We ran HSE06 on OsY<sub>4</sub>Br<sub>4</sub> [C2/c] and found that its calculated least direct gap is 1.32 eV, its calculated band gap with spin-orbit coupling is 1.18 eV and its calculated least direct gap with spin-orbit coupling is 1.21 eV.

When ascharite (Mg<sub>2</sub>B<sub>2</sub>O<sub>6</sub>H<sub>2</sub>) is calculated with HSE06, the calculated least direct gap is 7.49 eV and the calculated band gap with spin-orbit coupling is 7.49 eV.

We ran HSE06 on Rb2NaAl3F12 [R-3m] and found that its calculated least direct gap is 9.20 eV and its calculated band gap with spin-orbit coupling is 9.13 eV.

When GaBa<sub>4</sub>ON<sub>3</sub> [Pbca] is calculated with HSE06, the calculated least direct gap is 2.20 eV and the calculated band gap with spin-orbit coupling is 2.16 eV.

We ran HSE06 on monoclinic Fe1 Hf1 O6 Sr2 [C2/m] and found that its calculated least direct gap is 0.98 eV.

We ran r2SCAN on Ba<sub>3</sub>Ga<sub>2</sub>H<sub>6</sub>P<sub>6</sub>O<sub>18</sub> [R-3] and found that its calculated least direct gap is 6.17 eV.

When V<sub>2</sub>O<sub>2</sub>F<sub>3</sub> [Cc] is calculated with HSE06, the calculated least direct gap is 2.12 eV.

We ran r2SCAN+U on BaLaFeNbO6 [I-4] and found that its calculated least direct gap is 1.96 eV.

When Na4VSe4 [P42/nmc] is calculated with HSE06, the calculated least direct gap is 1.65 eV.

When UTl<sub>3</sub>Ge<sub>2</sub>Te<sub>6</sub> [C2/m] is calculated with r2SCAN+rVV10, the calculated least direct gap is 0.71 eV and the calculated band gap with spin-orbit coupling is 0.50 eV.

When NbRbCsI<sub>6</sub> [C2] is calculated with HSE06, the calculated least direct gap is 1.30 eV.

When YNd<sub>2</sub>Na<sub>3</sub>Te<sub>6</sub> [C2/m] is calculated with HSE06 (remark: 4f levels left out), the calculated least direct gap is 2.32 eV, the calculated band gap with spin-orbit coupling is 1.45 eV and the calculated least direct gap with spin-orbit coupling is 2.21 eV.

When PaAuRbSe<sub>3</sub> [Cmcm] is calculated with r2SCAN+rVV10, the calculated least direct gap is 0.80 eV and the calculated band gap with spin-orbit coupling is 0.64 eV.

We ran HSE06 on Bi4O4I3Cl [Amm2] and found that its calculated least direct gap is 2.36 eV, its calculated band gap with spin-orbit coupling is 1.89 eV and its calculated least direct gap with spin-orbit coupling is 1.89 eV. Measurements on Bi4O4I3Cl (alloy, P4/nmm) find a band gap of 1.81 eV (optical absorption edge).

When Al<sub>2</sub>SnO<sub>7</sub>B<sub>2</sub> [R32] is calculated with HSE06, the calculated least direct gap is 5.18 eV, the calculated band gap with spin-orbit coupling is 5.00 eV and the calculated least direct gap with spin-orbit coupling is 5.13 eV.

We ran HSE06 on FeMnTlCl<sub>5</sub> [P-1] and found that its calculated least direct gap is 3.48 eV and its calculated band gap with spin-orbit coupling is 3.47 eV.

We ran HSE06 on C6H18F4O2P2Si [P21/c] and found that its calculated least direct gap is 8.15 eV and its calculated band gap with spin-orbit coupling is 8.15 eV.

We ran HSE06 on BaGeMoO<sub>5</sub> [C2/c] and found that its calculated least direct gap is 1.23 eV.

We ran HSE06 on La5Gd3O12 [P1] and found that its calculated least direct gap is 5.15 eV.

We ran HSE06 on CrUMoO6 [P-31c] and found that its calculated least direct gap is 1.76 eV.

We ran HSE06 on C<sub>8</sub>H<sub>20</sub>Cu<sub>4</sub>N<sub>2</sub>O<sub>18</sub>P<sub>4</sub> [P-1] and found that its calculated least direct gap is 4.03 eV.

We ran r2SCAN+U on Cr<sub>4</sub>Ba<sub>3</sub>Na<sub>2</sub>F<sub>20</sub> [P2<sub>1</sub>/c] and found that its calculated least direct gap is 3.70 eV.

When SbI<sub>2</sub>F<sub>6</sub> [P-1] is calculated with HSE06, the calculated least direct gap is 1.22 eV, the calculated band gap with spin-orbit coupling is 1.20 eV and the calculated least direct gap with spin-orbit coupling is 1.24 eV.

We ran HSE06 on CH<sub>3</sub>OSCl [P2<sub>1</sub>/c] and found that its calculated least direct gap is 3.33 eV and its calculated band gap with spin-orbit coupling is 3.33 eV.

When Sn<sub>2</sub>ZnCdAs<sub>4</sub> [I-4] is calculated with GW (G0W0 from HSE06), the calculated least direct gap is 0.57 eV, the quasiparticle weight at valence top is 0.75, the quasiparticle weight at conduction bottom is 0.76, the calculated band gap with spin-orbit coupling is 0.48 eV and the calculated least direct gap with spin-orbit coupling is 0.48 eV.

We ran HSE06 on Bi<sub>2</sub>NdO<sub>4</sub>Br [P4/mmm] (remark: 4f levels left out) and found that its calculated least direct gap is 2.81 eV, its calculated band gap with spin-orbit coupling is 1.97 eV and its calculated least direct gap with spin-orbit coupling is 2.67 eV.

When Na2BaSiS4 [I-42m] is calculated with HSE06, the calculated least direct gap is 3.98 eV and the calculated band gap with spin-orbit coupling is 3.98 eV.

We ran HSE06 on Ba3Gd2IrO9 [P-3m1] and found that its calculated least direct gap is 1.71 eV.

We ran HSE06 on FeK<sub>2</sub>Cl<sub>2</sub>F<sub>2</sub> [C2/m] and found that its calculated least direct gap is 4.54 eV.

When HfCuRbSe<sub>3</sub> [P2<sub>1</sub>/m] is calculated with HSE06, the calculated least direct gap is 1.14 eV, the calculated band gap with spin-orbit coupling is 1.08 eV and the calculated least direct gap with spin-orbit coupling is 1.11 eV. Experiment gives HfCuRbSe3 (Cmcm) a band gap of 1.2 eV (powder, diffuse reflectance).

When zinc aluminum telluride (ZnAl<sub>2</sub>Te<sub>4</sub>) [P-42m] is calculated with HSE06, the calculated least direct gap is 2.27 eV, the calculated band gap with spin-orbit coupling is 2.00 eV and the calculated least direct gap with spin-orbit coupling is 2.00 eV.

When ZrLi<sub>2</sub>GeS<sub>4</sub> [P2/m] is calculated with HSE06, the calculated least direct gap is 0.70 eV, the calculated band gap with spin-orbit coupling is 0.48 eV and the calculated least direct gap with spin-orbit coupling is 0.70 eV.